compound & symmetry & system & theory & remark & result & measured \\
\hline
ErIr3B2 & P6/mmm, #191 & - & DFT (r2SCAN) & - & volume 13 Å³ per atom & ErIr3B2 (C2/m): volume 13.11 Å³/atom (diffraction) \\
BiCdO$_6$Sb & P312 & - & r²SCAN+rVV10 & - & formation energy -1.3 eV per atom & - \\
Cs$_2$NbO$_6$V & P2$_1$ & - & DFT (r2SCAN) & - & formation energy -2.6 eV per atom & - \\
Cr³⁺-activated Cs$_2$KAlBr$_6$ under 1 GPa & - & - & embedded-cluster CASCI(3,5) on r²SCAN orbitals & - & ²E level 1.679 eV; Stokes shift of ⁴T2 0.259 eV; emission energy 1.044 eV & - \\
Rb3Cu3As2 & R-3m & - & r²SCAN+rVV10 & - & density 4.70 g/cm³; energy above competing phases 0 meV/atom; cohesive energy 2.98 eV/atom & - \\
WS2: monolayer WS2 with 3 W removed, structure 1f5eae & - & - & DFT (r2SCAN) & - & energy from the start -0.10 eV & - \\
NbOs & Pm$\bar{3}$m & - & DFT (PBE) & - & formation energy -0.1 eV per atom & - \\
AlB2-type B$_2$Zr & - & - & r²SCAN+rVV10 & - & density 6.10 g/cm³; energy above competing phases -371 meV/atom; cohesive energy 7.28 eV/atom; states at Fermi level 0.09 per eV per atom & density 6.09 g/cm³ (X-ray density), cohesive energy 484.15 kcal/mol, or 6.9983 eV per atom (derived from the formation enthalpy) \\
In2O3: In2O3 with 3 O and 1 H added, in charge state −1, structure 094b22 & - & - & DFT (r2SCAN) & - & energy from the start -0.20 eV & - \\
Cl$_4$Cs$_2$I$_2$Pd & I4/mmm & (100) slab & r²SCAN+rVV10 & - & surface energy 0.2 J/m² & - \\
junction formed by annealing 60 nm of Si containing 5.3×10²⁰ cm⁻³ P over a background doping of 1×10¹⁸ cm⁻³ In for 0.001 s at 1215 °C & - & - & r²SCAN solubility by mass action in a pair-diffusion simulation & - & active dopant at the surface 29.9 10¹⁹ cm⁻³ & - \\
PdWZr$_2$ & Fm$\bar{3}$m & (110) slab & r²SCAN+rVV10 & - & surface energy 2.4 J/m² & - \\
BiCl$_6$Tl & C2/m & - & optB86b-vdW & - & energy above competing phases 24 meV/atom & - \\
Si doped with Al at 1×10¹⁷ cm⁻³ under +0.6% strain & - & - & VASP (PBEsol) & the next with an even envelope & splitting to the next level 28.7 meV & - \\
La$_2$O$_7$Ti$_2$ pyrochlore & - & - & DFT (r2SCAN) & - & density 5.69 g/cm³; energy above competing phases 62 meV/atom; cohesive energy 6.95 eV/atom & La2O7Ti2 (monoclinic layered perovskite, P21): density 5.78 g/cm³ (theoretical density from unit cell) \\
Ga$_4$Mo & Im$\bar{3}$m & - & DFT (r2SCAN) & - & formation energy -0.2 eV per atom & - \\
N$_3$Na & R$\bar{3}$m & - & HSE06+D3 & - & calculated band gap 5.4 eV & - \\
AlCuPt$_2$ & Fm$\bar{3}$m & (331) slab & DFT (r2SCAN) & - & surface energy 1.7 J/m² & - \\
CsPtSb & P6$_3$/mmc & (11$\bar{2}$0) slab & DFT (PBE) & - & work function 2.7 eV & - \\
half-Heusler HfIrSb & F-43m & - & hybrid DFT (HSE06) & - & calculated band gap 1.7 eV & - \\
HfO2: polar orthorhombic HfO2 with 4 C and 1 N added, and 3 O removed, in charge state +1, structure 403192 & - & - & DFT (r2SCAN) & - & energy from the start -6.36 eV & - \\
triclinic O$_7$Sr$_2$V$_2$ & - & - & DFT (r2SCAN) & - & density 4.04 g/cm³; energy above competing phases -33 meV/atom; cohesive energy 6.02 eV/atom & - \\
Bi$_2$PPt$_6$ & I4/mmm & - & DFT (PBE) & - & formation energy -0.2 eV per atom & - \\
Ce2BiN2 & I4/mmm, #139 & - & DFT (r2SCAN) & - & volume 22 Å³ per atom & - \\